Computed values

1. monoclinic In2SrBaO5 [Cc]: HSE06@PBE theoretical VBM–CBM gap 2.22 eV
2. orthorhombic AlCrNiO4 [Imma]: PBE+U largest atomic spin magnetic moment 2.940 μB
3. trigonal MoTi2CN2 [P-3m1], under uniaxial strain of +0.8% in the [1-100] direction: r2SCAN meta-GGA average DOS within approximately ±0.4 eV of the Fermi level 0.391 states/eV per atom, energy difference ΔE with respect to the unstrained lattice 0.785 meV/atom, axial stress under uniaxial loading (tensile positive) 3.420 GPa
4. monoclinic indium(II) sulfide [C2/m]: B3LYP theoretical VBM–CBM gap 1.81 eV; vs observed: InS (β, orthorhombic, Pnnm): band gap 2.07 eV (indirect)
5. rhombohedral AlIn3Sb4 [R3m]: WC mean atomic volume 33.7 Å³/atom
6. monoclinic HgPdP4 [Pc]: PET-MAD-S 1.6 (machine-learned potential) mean atomic volume 18.5 Å³/atom
7. MgZnHf2O6 [R3]: r2SCAN+rVV10 (remark: without LO-TO splitting) highest Γ-point phonon frequency 677 cm⁻¹
8. W2RhCoAl4 [R-3m], at 12 GPa: WC theoretical VBM–CBM gap 0.00 eV
9. tetragonal manganese monoselenide [I-4m2], +2% biaxial strain parallel to (110): DFT (PBE) mean atomic volume 24.7 Å³/atom; vs observed: unstrained MnSe (P63mc): volume 24.70 Å³/atom (diffraction)
10. Co2PtPd [P4mm], -2.4% biaxial strain in the (110) plane: EAM (force field) direction-averaged in-plane stress σip (positive for tension) -5.344 GPa
11. monoclinic GeSiO4 [P2_1/c], under uniaxial strain of -0.5% in the [100] direction: PET-OMAD-S (machine-learned potential) mean atomic volume 8.6 Å³/atom
12. hexagonal VTaC2 [P-6]: MACE-MPA-0 (machine-learned potential) formation energy from the elements -0.08 eV per atom